PBE gives fluorite MgF2 (Fm-3m) a total energy with respect to the Pa-3 structure of 93.73 meV atom⁻¹.
PBEsol predicts that Al3PAsSb (Cm, #8) (+4.5% biaxial strain in (001), no Poisson relaxation) has a mean distance to the closest neighbouring atom of 2.501 angstrom, a d_min(As–first shell) of 2.507 angstrom and a largest As–ligand distance in the first coordination shell of 2.567 angstrom.
r2SCAN+D3(BJ)-ATM predicts that LiIn3 (Pm-3m) has a computed E_gap of 0.00 eV.
PBE predicts that Al3Ti2N3O4 (I-4m2) (remark: doubtful) has a density of states within about 0.4 eV of the Fermi energy of 0.328 states/eV per atom.
PET-OMAD-S+D3(BJ) (machine-learned potential) predicts that ordered CdSe0.5Te0.5 (P-4m2, #115) has a volume per atom of 30.0 Å^3/atom.
r2SCAN gives InNiPdSn (P3m1, #156) (in the unit cell of AgNiPdSn) a density of states within about 0.2 eV of the Fermi energy of 0.550 states/eV per atom and a mean Fermi velocity ⟨vF⟩ of 5.030 10⁵ m/s.
LDA gives AgCu3Ni2Sn2 (Amm2) a density of states within about 0.2 eV of the Fermi energy of 0.429 states/eV per atom.
PBE gives ordered ZrIn1.5Al1.5 (P-4m2, #115) (+1.5% uniaxial strain parallel to [001]) a density of states within about 0.2 eV of the Fermi energy of 0.531 states/eV per atom, a strain energy per atom of 0.701 meV atom⁻¹ and a uniaxial stress σ (positive in tension) of 0.805 GPa.
PBEsol predicts that ScInAlN3 (Imm2) has a largest Sc–ligand distance in the first coordination shell of 2.290 angstrom.
r2SCAN predicts that TaSiC2 (P3m1) has a heat of formation of -0.11 eV per atom.
PBE+U predicts that YCrO3 (Pnma) (+2.4% shear strain between [100] and [001]) (remark: not the ground state) has a maximum site-projected spin moment of 2.914 μB. In experiments on unstrained YCrO3 (Pnma), the ordered moment is 2.96 μB (for Cr, 4.2 K).
LDA predicts that CuTe (Fm-3m, #225) (remark: doubtful: it includes the strain energy of another functional's geometry) has a heat of formation of 0.05 eV per atom. In experiments on CuTe (Pmmn), the formation enthalpy is -23.6 kJ/mol (powder, 298 K, emf).